DFT results

At the r²SCANh level, K2HgSe (Fm-3m) shows a total magnetic moment per atom of 0.0 Bohr magnetons per atom.

At the r²SCAN+rVV10 level, RaAc11Sb4Te8 (P-3m1) shows a V/N of 38 Å3/atom.

At the DFT-r2SCAN level, NaGaSe2 (I4/mcm) shows a density ρ of 4.49 g/cm3, an energy above the lowest-energy combination of other phases of 21 meV/atom and a cohesion energy of 3.24 eV/atom.

According to DFT-r2SCAN, MgAl28O42 (P3) has a V/N of 9 Å3/atom.

At the DFT-r2SCAN level, YNb3O6 (P-1) shows a V/N of 13 Å3/atom.

At the r²SCAN+rVV10 level, YSi3 (R-3m) shows a V/N of 20 Å3/atom.

According to r²SCAN+U ΔSCF, scaled to measurement, La2SiO5 (P21/c) has an estimated energy of the first Ce³⁺ 4f–5d absorption band of 3.45 eV.

At the DFT-r2SCAN level, TaS2 (P63/mmc) (remark: the magnetic order is undecided) shows a maximum local moment m_max of 0.33 μ_B, a saturation magnetisation μ_0M_s of 0.14 T, a magnitude of the spin polarization at the Fermi level of 55 % and a magnetic energy difference ΔE = E_other − E_FM (lowest-energy other order) of 1 meV per magnetic atom.

At the r²SCAN+rVV10 level, Zr3C(0001) (P-3m1) shows a surface formation energy of 1.9 J m⁻².

At the DFT-r2SCAN level, interstitial H in Os2Al2Si (I4/mmm) shows a binding energy of a single interstitial H atom of -1.67 eV, a relaxation volume of one H interstitial of 5.8 Å³ and a change in total cell magnetisation on addition of one hydrogen atom of 0.00 μ_B.

According to DFT-r2SCAN, HfPd5Tl2 (I4/mmm) has a density ρ of 11.96 g/cm3, an energy above the lowest-energy combination of other phases of 137 meV/atom, a cohesion energy of 4.31 eV/atom and a total DOS at the Fermi energy of 0.36 per eV per atom.

According to DFT-r2SCAN, YAl7N8 (Cm) has a density ρ of 3.59 g/cm3, an energy above the lowest-energy combination of other phases of 154 meV/atom and a cohesion energy of 5.75 eV/atom.

According to r²SCAN+U, TiO2 (Cmcm) has a calculated smallest direct band-gap energy E_g,dir of 3.61 eV. Experiment gives TiO2 (anatase, I41/amd) a smallest direct gap of 3.98 eV (experiment quoted from earlier work).

According to DFT-HSE06, LiCa2IO6 (R-3) has a calculated smallest direct band-gap energy E_g,dir of 5.21 eV and a calculated E_g (with SOC) of 5.04 eV.

At the DFT-r2SCAN level, LiCa2ZnN (P4/mmm) shows a total magnetic moment per atom of 0.0 Bohr magnetons per atom.

At the DFT-r2SCAN level, Ca4CdO5 (C2/m) shows a V/N of 24 Å3/atom.

At the DFT-r2SCAN level, the H interstitial (H_i) in Mg2WMoN4 (Pm) shows a binding energy of a single interstitial H atom of -0.88 eV, a relaxation volume of one H interstitial of 3.8 Å³ and a change in total cell magnetisation on addition of one hydrogen atom of 0.00 μ_B.

According to DFT-HSE06, LaRh3O6 (C2/m) has a calculated smallest direct band-gap energy E_g,dir of 3.46 eV.

At the DFT-PBEsol level, Mg8Hf3BiN2 (P-3m1) shows a V/N of 20 Å3/atom.

At the DFT-r2SCAN level, LiGdZn14Ge16As24P8 (P1) shows a density ρ of 5.04 g/cm3, an energy above the lowest-energy combination of other phases of 41 meV/atom and a cohesion energy of 3.13 eV/atom.

At the r²SCAN+rVV10 level, CaBe2(NH3)2F6(01-11) (P-3) shows an IP of 7.8 eV.

According to DFT-r2SCAN, Mn3Os2Si (Immm) has a maximum local moment m_max of 3.59 μ_B, a saturation magnetisation μ_0M_s of 0.01 T, a magnitude of the spin polarization at the Fermi level of 45 % and a magnetic energy difference ΔE = E_other − E_FM (lowest-energy other order) of -201 meV per magnetic atom.

According to DFT-r2SCAN, Ti2NbWC4 (I-4m2) has a modulus of rigidity (G) of 226 GPa and a Young's modulus of 546 GPa.

At the DFT-r2SCAN level, Li3Ti3V5Co8Si8 (Pmm2) shows a V/N of 12 Å3/atom.

According to r²SCAN+rVV10, Pb3CdS4 (R-3m) has a V/N of 25 Å3/atom.

According to DFT-HSE06, Cd3BeO4 (Pnma) has a calculated smallest direct band-gap energy E_g,dir of 1.83 eV.

At the DFT-r2SCAN level, NaCo4GeO10 (C2/m) shows a density ρ of 4.23 g/cm3, an energy above the lowest-energy combination of other phases of 54 meV/atom and a cohesion energy of 4.61 eV/atom.

According to a fit to the RPA's screening (on r²SCAN's bands), Pb3ZrTi2O12 (P2/c) has a range-separation parameter of the model dielectric function of 1.39 Å⁻¹.

According to DFT-r2SCAN, TaW2Mo2(105) (P4/nmm) has a workfunction of 4.7 eV.

At the r²SCAN+rVV10, against HSE06's band edges level, a Be atom occupying an Al lattice site (Be_Al) in CsAlTe2 (I-42d) shows an acceptor energy level E_A measured from the top of the valence band of 0.65 eV and an energy separation between the deepest defect level and the nearest band edge of 0.65 eV.

At the r²SCAN+rVV10 level, MoAs2Te2 (P3m1) shows a modulus of rigidity (G) of 21 GPa and a Young's modulus of 51 GPa.

According to DFT-r2SCAN, TiHgInB (P-3m1) has a V/N of 18 Å3/atom.